Computed values

In experiments on unstrained SiO2 (Fd-3m), the volume is 15.04 Å³/atom (diffraction). When SiO2 in Fd-3m (+3.6% uniaxial strain along [001]) is calculated with non-SCC DFTB (tight binding), the mean atomic volume is 16.3 Å³/atom.

When CrMn$_{2}$S$_{3}$ in C2/m, #12 is calculated with PBEsol, the D$_{calc}$ is 5.322 g/cm^3, the average nearest-neighbor distance is 2.361 angstrom, the lattice parameter a is 17.17 angstrom, the cell parameter along the b axis is 3.308 angstrom, the c-axis length is 5.670 angstrom and the conventional-cell β is 90.04 °.

We ran PBEsol on AgPt3Au2 in C2 and found that its DOS near E$_{F}$ (about ±0.2 eV) is 0.747 states/eV per atom.

When BiSbTe$_{3}$ in Cc, #9 (at 1.5 GPa) is calculated with PBE, the lattice parameter a is 11.33 angstrom, the cell parameter along the b axis is 7.936 angstrom, the c-axis length is 7.758 angstrom, the D$_{calc}$ is 7.136 g/cm^3, the average nearest-neighbor distance is 2.944 angstrom and the minimum first-shell distance around Bi is 3.015 angstrom.

When reidite (ZrSiO4) in I41/a (+1% biaxial strain in the (001) plane) is calculated with rigid-ion Morse (force field), the strain energy E$_{s}$ is 3.712 meV atom⁻¹ and the mean in-plane stress (negative in compression) is 5.880 GPa.

We ran WC on LiSi2 in P-3m1 and found that its DOS near E$_{F}$ (about ±0.2 eV) is 0.391 states/eV per atom and its mean Fermi speed is 5.593 10⁵ m/s.

We ran PBE on Ag$_{2}$Bi in P6/mmm, #191 (remark: without LO-TO splitting) and found that its highest-frequency Γ mode without LO–TO splitting is 120 cm^-1.

We ran PBE+D3(BJ) on AgSbI$_{4}$ in P3m1, #156 and found that its incompressibility is 30 GPa.

When CoAuSi$_{2}$ in Pmn2$_{1}$, #31 is calculated with revTPSS, the DOS near E$_{F}$ (about ±0.2 eV) is 0.373 states/eV per atom.

We ran revPBE on ilmenite-type SnMnO$_{3}$ (at 2.5 GPa) and found that its maximum local spin moment is 4.547 Bohr magnetons.

When InB5N4P2 in Amm2 (at 4.5 GPa) is calculated with PBE+D3(BJ), the mean atomic volume is 11.0 Å³/atom.

We ran SCAN on NbMoAs$_{4}$ in Cm, #8 (-1.2% uniaxial strain along [010]) and found that its DOS near E$_{F}$ (about ±0.2 eV) is 0.453 states/eV per atom.

When CsTlCl$_{2}$ in P$\bar{3}$m1, #164 is calculated with PET-MAD-S 1.6 (machine-learned potential), the incompressibility is 17 GPa.

When Ru5Pt3 in Pmm2 (+2% uniaxial strain along [100]) is calculated with PBE, the mean atomic volume is 14.6 Å³/atom.

We ran PBE on Fe5Co2PdNi2 in P4/mmm (-0.75% uniaxial strain along [001]) and found that its net spin moment is 1.88 μB/atom.

We ran PBE+U on Ba$_{2}$VCrO$_{5}$ in Cc, #9 and found that its mean atomic volume is 15.4 Å³/atom.

When MnAl (Pm-3m) is measured, a = 2.98 Å (CsCl type). When MnAl (τ (L1_0), P4/mmm) is measured, the density is 5.2 g/cm³. We ran PBE on MnAl in Pm$\bar{3}$m, #221 (remark: not the ground state) and found that its D$_{calc}$ is 5.142 g/cm^3, its average nearest-neighbor distance is 2.580 angstrom, its lattice parameter a is 2.980 angstrom and its ⟨d⟩ from the Al site to its 8 NNs is 2.580 angstrom.

We ran PBEsol on ordered ZrSi$_{0.5}$Ge$_{0.5}$ in Pmmm, #47 and found that its DOS near E$_{F}$ (about ±0.2 eV) is 0.418 states/eV per atom and its mean Fermi speed is 4.099 10⁵ m/s.

When Hg$_{2}$Zn$_{5}$S$_{6}$Se in R3m, #160 (-0.75% biaxial strain in the (0001) plane) is calculated with PBE, the mean atomic volume is 22.2 Å³/atom.

When ReFePt$_{2}$ in Pmmm, #47 is calculated with PBE (remark: not the ground state), the mean atomic volume is 14.5 Å³/atom.

We ran optB88-vdW on Ti$_{2}$Cr$_{2}$AlN$_{3}$ in P6$_{3}$mc, #186 (-3% biaxial strain in the (0001) plane) and found that its DOS near E$_{F}$ (about ±0.4 eV) is 0.542 states/eV per atom.

We ran HSE06@PBE on HfWO5 in I4mm (at 3 GPa) and found that its computed minimum direct energy gap is 3.340 eV.

We ran PBEsol on Ti$_{2}$TaMo$_{3}$ in Cmmm, #65 and found that its lattice parameter a is 3.176 angstrom, its cell parameter along the b axis is 4.592 angstrom, its c-axis length is 12.96 angstrom, its D$_{calc}$ is 9.920 g/cm^3, its average nearest-neighbor distance is 2.666 angstrom and its minimum first-shell distance around Mo is 2.640 angstrom.

When ordered ZnSe$_{0.5}$Te$_{0.5}$ in P$\bar{4}$m2, #115 is calculated with Stillinger-Weber (force field), the mean atomic volume is 25.6 Å³/atom.

We ran PBEsol on HfSiC$_{2}$ in R3m, #160 and found that its computed minimum direct energy gap is 1.204 eV.

We ran PBEsol on ZrPtSi2 in Pmn21 (-3% biaxial strain in the (001) plane) and found that its lattice parameter a is 3.942 angstrom, its cell parameter along the b axis is 5.578 angstrom, its c-axis length is 5.492 angstrom, its D$_{calc}$ is 9.417 g/cm^3, its average nearest-neighbor distance is 2.518 angstrom and its minimum first-shell distance around Zr is 2.703 angstrom.

We ran LDA on BaCaTi2O6 in P4/mmm (on the lattice of BaCaZr2O6) and found that its computed minimum direct energy gap is 1.589 eV.

In the lab, unstrained Pb2ScTaO6 (Fm-3m) shows a highest zone-centre phonon of 823 cm⁻¹ (single crystal, Raman scattering). When Pb$_{2}$ScTaO$_{6}$ in P4/mmm, #123 (on the lattice of Ba2ScTaO6) is calculated with LDA (remark: without LO-TO splitting), the highest-frequency Γ mode without LO–TO splitting is 730 cm^-1.

We ran r2SCAN on K5AgSe3 in P-62m and found that its mean atomic volume is 36.5 Å³/atom.

We ran PBE on MgZn2PAs in P3m1 (on the lattice of MgCd2PAs) (remark: doubtful: the gap is so narrow that the bands may be crossed or inverted) and found that its computed bandgap is 0.09 eV.

When ordered Sr$_{0.5}$Ca$_{0.5}$O in Pnma, #62 is calculated with PBEsol, the D$_{calc}$ is 4.260 g/cm^3, the average nearest-neighbor distance is 2.338 angstrom, the lattice parameter a is 6.045 angstrom, the cell parameter along the b axis is 3.491 angstrom, the c-axis length is 11.80 angstrom and the ⟨d⟩ from the Ca site to its 4 NNs is 2.269 angstrom.

Experiment gives Fe0.5Ni0.5 (alloy, Fm-3m) a saturation moment per atom of 1.56 μB (single crystal, 300 K, disordered, volume magnetization). When NiFe in Pm$\bar{3}$m, #221 is calculated with PBEsol, the net spin moment is 1.69 μB/atom.